First-principles data

scandium indium aluminum nitride (Sc2InAl2N5) (Imm2), In_Al[0] (site 1 of 2), 50-atom supercell, elemental reference states; DFT-HSE06; formation energy: 3.35 eV
rhombohedral Al4C3 (R-3m), Ge substituting for C (5-fold site), 1 in 27; DFT-PBEsol; substitution energy: 4.01 eV
NbSn intermetallic (Cmcm), (001) facet, 4.4 Å thin film; DFT-r2SCAN; mean distance to the nearest neighbour: 2.607 Å; distance between the film's outermost nuclei: 2.138 Å; shortest distance between two atoms: 2.340 Å
PtAu3 intermetallic, slab cut parallel to the (110) plane, approximately 8 Å thick, {100} in cubic notation; DFT-HSE06; theoretical band gap: 0.00 eV
MgCdHg2Te4 (R3m), (11-20) surface, 11.5 Å film; rMS-RPBEl; electron affinity: 4.02 eV
indium aluminum phosphide (InAl4P5) (I-4m2), V_P[0] (site 2 of 3), 50-atom supercell, elemental reference states; PET-OMat-S (machine-learned potential); formation energy: 3.85 eV
PtSiS (Pca21); PET-OMAD-S (machine-learned potential); lowest optical phonon at the zone centre (negative if imaginary): 111.8 cm⁻¹
cesium sodium lithium arsenide (Cs2Na3LiAs2) (Pm), Pb_Na (next to 3 As, 1 Li and 2 Na), 1/12 substitution; r²SCAN+rVV10; substitution energy: 0.88 eV
PbCoO6At (P312), (11-20) facet, 7.8 Å thin film; r²SCAN+rVV10; electron affinity: 5.94 eV
MgPd4In3 (I4/mmm), neutral Pd-on-Mg antisite, 32-atom cell, from the pure elements; optB86b-vdW (remark: doubtful: it includes the strain energy of another functional's geometry); formation energy: 0.92 eV
Li3Ta3O8N (P-1), close pair; DFT-PBEsol; theoretical gap between filled and empty levels: 1.899 eV
Fe2IrRh3Pt3 intermetallic (Cm); DFT-PBEsol (remark: not the ground state); formation energy: -0.07 eV per atom
monoclinic ZnAs2; DFT-r2SCAN; theoretical widest gap near the Fermi level: 0.518 eV; theoretical gap between filled and empty levels: 0.518 eV; vs experiment: band gap = 1.05 eV (monoclinic, exciton optical spectroscopy)
Mg4Y3Cu2 (C2/m), (001) surface, 7.6 Å film; DFT-PBEsol; surface energy: 0.89 J/m²
zirconium phosphide (ZrP) (R3m), V_P[0] (site 1 of 2), P-rich limit, 28-atom supercell; DFT-r2SCAN; formation energy: 3.87 eV
RuPdGaAl intermetallic (Pmmm); MGGAC; density of states within about 0.4 eV of the Fermi level: 0.283 states/eV per atom
Y2MnSe4 (I41/amd), Ga substituting for Mn, 1 in 4; r²SCAN+rVV10 (remark: doubtful: the moment doesn't fit the electron count, so bands are partly filled on this k-mesh); theoretical widest gap near the Fermi level: 0.453 eV; theoretical gap between filled and empty levels: 0.000 eV
scandium niobium boride (ScNb2B4) (Immm), (100) facet, 7.8 Å thin film; DFT-r2SCAN; density of states within about 0.2 eV of the Fermi level: 0.454 states/eV per atom
hafnium oxide (Hf4O) (Fdd2); r²SCAN+rVV10 (remark: doubtful: it includes the strain energy of another functional's geometry); formation energy: -1.20 eV per atom
scandium indium nitride (Sc2InN3) (I4/mmm); DFT-HSE06; shear modulus (Hill average): 140.7 GPa; Young's modulus (Hill average): 344.2 GPa; elastic constant C11: 419.9 GPa; elastic constant C12: 75.12 GPa; elastic constant C13: 132.4 GPa; elastic constant C33: 346.2 GPa
CaPtAs (P-6m2), (11-20) surface, 10.5 Å film; r²SCAN+rVV10; density of states within about 0.2 eV of the Fermi level: 0.360 states/eV per atom
TiRu3Al2 intermetallic (P4/mmm), Al_Ru[0] (next to 8 Al), 24-atom simulation cell; rMS-RPBEl; density of states within about 0.4 eV of the Fermi level: 0.416 states/eV per atom
Mg2Rh2Al intermetallic (P4/mbm), Rh_Al[0], 40-atom simulation cell; SOGGA; density of states within about 0.4 eV of the Fermi level: 0.359 states/eV per atom
NbRh intermetallic (Pmma), (001) facet, 14.4 Å thin film; DFT-r2SCAN; work function: 4.35 eV